Simulation summary

1. Mo4S7Te (P3m1), Fe-for-Mo substitution (Fe_Mo) (site 4 of 4), 1-in-12 replacement: MACE-MPA-0+D3(BJ) (machine-learned potential) substitution energy 1.60 eV
2. MgZrIrAl (F-43m): DFT (LDA) hole mass (harmonic mean over directions) 0.613 m_e
3. Ti4SnPN2 (P-6m2), (11-20) face, 4.7 Å slab: rev-vdW-DF2 density of states within about 0.2 eV of the Fermi level 0.609 states/eV per atom
4. PdAuIn4 (P4/mmm), neutral B interstitial defect (B_i), 24-atom supercell, elemental reference states: DFT (LDA) (remark: doubtful: it includes the strain energy of another functional's geometry) formation energy 2.40 eV
5. HgSb2 (P-3m1), neutral N interstitial defect (N_i), cell size N_atoms = 27: r2SCAN+rVV10 density of states within about 0.4 eV of the Fermi level 0.285 states/eV per atom
6. ScInS3 (Cmc21), sheet, 2 layers: HSE06+D3 electron affinity 4.11 eV
7. CaLa3Se4 (Pm-3m), neutral Se on the Ca site (Se_Ca), cell size N_atoms = 32: BEEF-vdW density of states within about 0.4 eV of the Fermi level 0.466 states/eV per atom
8. Sc2Zr2BiAs (I4mm), neutral Zr-on-Bi antisite, 30-atom cell, from the pure elements: DFT-r2SCAN formation energy 3.43 eV
9. Ba2PtPdGa6 (R-3m): r2SCAN+SOC (remark: doubtful: it includes the strain energy of another functional's geometry) formation energy -0.62 eV per atom
10. BaMgAu2Zn2 (P-3m1), (10-10) face, 11.7 Å slab: optB88-vdW (remark: doubtful: it includes the strain energy of another functional's geometry) surface energy 1.31 J/m²
11. BaCuSbSe3 (P-1), Sn-for-Sb substitution (Sn_Sb), 1-in-6 replacement: OFR2 (remark: doubtful: it includes the strain energy of another functional's geometry) substitution energy -0.25 eV
12. Nb4W2Co8CuAg (Fmmm): DFT-PBEsol volume 12.9 Å³ per atom
13. Ba3Mg4La (P4/mmm), Ca-for-La substitution (Ca_La), 1-in-4 replacement: DFT-r2SCAN density of states within about 0.4 eV of the Fermi level 0.937 states/eV per atom
14. Ti2NbSb (P4/mmm), (110) face, 7.3 Å slab: r2SCAN+SOC density of states within about 0.2 eV of the Fermi level 1.146 states/eV per atom
15. MnBiNbO5 (P1), Cd-for-Bi substitution (Cd_Bi), 1-in-4 replacement: DFT-r2SCAN net spin moment of the cell 1 μB, largest spin moment on one atom 4.299 μB
16. La5Pd2Au (I4/mcm): DFT-r2SCAN lattice constant a 8.309 Å, lattice constant c 12.99 Å
17. K2NbCl2Br4 (C2/m), (001) surface, 11.8 Å film: DFT (LDA) (remark: doubtful: it includes the strain energy of another functional's geometry) surface energy 0.16 J/m²
18. Ca3Bi3As2PSe3 (Cm): DFT-r2SCAN hole mass (harmonic mean over directions) 0.468 m_e, shear modulus (Hill average) 34.18 GPa, Young's modulus (Hill average) 84.65 GPa, Poisson's ratio (Hill average) 0.238, longitudinal speed of sound in a polycrystal 4.069 km/s, transverse speed of sound in a polycrystal 2.385 km/s
19. In7As2Sb5 (C2/m), neutral Sb vacancy (V_Sb) (site 2 of 3), cell size N_atoms = 42: optPBE-vdW density of states within about 0.4 eV of the Fermi level 0.530 states/eV per atom
20. indium nitride (F-43m), Li-for-In substitution (Li_In), 1-in-27 replacement: DFT-r2SCAN (remark: doubtful: the moment doesn't fit the electron count, so bands are partly filled on this k-mesh) net spin moment of the cell 1.875 μB, largest spin moment on one atom 0.291 μB
21. zircon-type scandium vanadate, Hf-for-vanadium substitution (Hf_V), 1-in-8 replacement: DFT-HSE06 computed widest gap near the Fermi level 3.717 eV, computed gap between filled and empty levels 0.416 eV, net spin moment of the cell 1 μB, largest spin moment on one atom 0.202 μB; vs experimental value: undoped ScVO4 (I41/amd): optical gap = 3.49 eV (77 K, lowest band of the luminescence excitation spectrum)
22. Al4As3Sb (I-42m), Se-for-Sb substitution (Se_Sb), 1-in-4 replacement: DFT-r2SCAN computed widest gap near the Fermi level 1.431 eV, computed gap between filled and empty levels 0.000 eV
23. Hf4SSe4Te3 (P1), neutral Se vacancy (site 2 of 4), 24-atom cell, from the pure elements: optB88-vdW (remark: doubtful: it includes the strain energy of another functional's geometry) formation energy 3.94 eV
24. Zr6InC (R-3): r2SCAN+SOC (remark: doubtful: it includes the strain energy of another functional's geometry) formation energy -0.37 eV per atom